Computed values

revPBE gives NbTaLiNaO6 [R3, #146] ((11-20)-plane biaxial strain: +1.5%) a cell volume per atom of 12.3 A^3/atom.
rigid-ion Morse (force field) predicts that SnSi3O8 [C2/m, #12] has a cell volume per atom of 9.2 A^3/atom.
PET-OMat-S (machine-learned potential) predicts that Mo2NbCN2 [P-6m2, #187] ((11-20)-plane biaxial strain: +1%) has a cell volume per atom of 10.7 A^3/atom.
SevenNet-l3i5 (machine-learned potential) gives PbSO4 [Pmn2_1, #31] a Hill shear modulus of 16.81 GPa, a Hill Young's modulus E_H of 42.15 GPa, a ν (Hill average) of 0.254, a speed of sound (longitudinal, polycrystalline) of 3.096 km s⁻¹, a v_t (polycrystal) of 1.779 km s⁻¹ and a θ_D from the mean sound velocity of 234.4 K.
When SnO2 (P42/mnm) is measured, the shear modulus is 101.7 GPa, the Young's modulus is 262 GPa (single crystal, Voigt-Reuss-Hill average of ultrasonic elastic constants), the C11 is 261.7 GPa (cassiterite (rutile structure), 298 K), the C12 is 177.2 GPa (single crystal), the C13 is 155.5 GPa (single crystal) and the C33 is 449.6 GPa (single crystal). PBEsol predicts that rutile SnO2 [P42/mnm] has a Hill shear modulus of 87.75 GPa, a Hill Young's modulus E_H of 228.2 GPa, a c11 of 228.7 GPa, a c12 of 161.3 GPa, a c13 of 142.9 GPa and a c33 of 402.8 GPa.
Experiment gives unstrained FeB (Pnma) an ordered moment of 1.1 μB (for Fe, 4 K, magnetisation). LDA predicts that β-FeB [Pnma] (+1.6% biaxial strain in the (001) plane) has a density of states within about 0.2 eV of the Fermi energy of 0.846 states/eV per atom, a spin polarization near E_F of -76.44 % and a largest atomic spin magnetic moment of 1.140 μ_B.
GW (G0W0@PBE) gives Ti2SiO6 [C2] (-3% uniaxial strain along [001]) a calculated minimum vertical band gap of 6.329 eV.
Experimentally, FeLaO3 (Pnma) at ambient pressure has an ordered moment of 4.6 μB (for Fe). WC gives FeLaO3 [R-3c, #167] (under an applied pressure of 8 GPa) a density of states within about 0.2 eV of the Fermi energy of 0.538 states/eV per atom, a spin polarization near E_F of -66.74 % and a largest atomic spin magnetic moment of 2.329 μ_B.
LAK gives Al2Ga4N5P [P3m1, #156] a density of states within about 0.4 eV of the Fermi energy of 0.034 states/eV per atom.
revTPSS predicts that NiPtFe2 [Pmmm, #47] has a net magnetization of 1.68 Bohr magnetons per atom.
HSE06 gives Zn2CdS2Se [I-4m2, #119] (uniaxial ε_[100] = +2%, ε_⊥ = 0) a calculated energy gap of 2.38 eV.
LDA gives Hf2Si4C5 [R-3m, #166] (remark: doubtful: it includes the strain energy of another functional's geometry) a formation energy from the elements of -0.24 eV/atom.
PBE predicts that KYS2 [R-3m] (on the lattice of KBiS2) has a bulk elastic modulus of 33 GPa.
PBEsol predicts that β-NaS [P6_3/mmc, #194] ((11-20)-plane biaxial strain: +3%) has an electron band mass of 0.43 m_0.
r2SCAN gives HfCaO3 [Pm-3m, #221] (using the CaTiO3 cell parameters) (remark: doubtful) an orientationally averaged effective hole mass (harmonic average) of 0.539 m_0.
PBEsol predicts that NbTiPb2O6 [P4/mmm, #123] (under an applied pressure of 10 GPa) has a cell volume per atom of 12.1 A^3/atom.
GFN1-xTB (tight binding) predicts that Al3In5P7As [Cm, #8] ((001)-plane biaxial strain: +1.5%) has a cell volume per atom of 24.6 A^3/atom.
MACE-MPA-0 (machine-learned potential) gives Ti2CaBaO6 [I-42m, #121] (remark: without LO-TO splitting) a maximum zone-center phonon frequency (no LO-TO splitting) of 760 cm^-1.
rev-vdW-DF2 predicts that SnMgSe2 [P4mm, #99] has a calculated energy gap of 0.17 eV.
rSCAN gives RuMo [R-3m, #166] a density of states within about 0.2 eV of the Fermi energy of 0.988 states/eV per atom and a mean magnitude of the group velocity on the Fermi surface of 5.601 10⁵ m/s.
GW (G0W0@PBEsol) gives Al2GaScN4 [Pm, #6] (+2.25% uniaxial strain parallel to [010]) a calculated minimum vertical band gap of 4.264 eV.
SevenNet-l3i5 (machine-learned potential) gives Zr2BaCaO6 [P4mm, #99] a cell volume per atom of 15.1 A^3/atom.
PBE gives MnLuSi2 [Pnma, #62] a unit-cell edge length a of 6.509 Å, a lattice parameter b of 6.080 Å and a c-axis lattice parameter of 6.403 Å.
MACE-MPA-0 (machine-learned potential) predicts that Fe2Li2CS [P4mm, #99] has a cell volume per atom of 12.5 A^3/atom.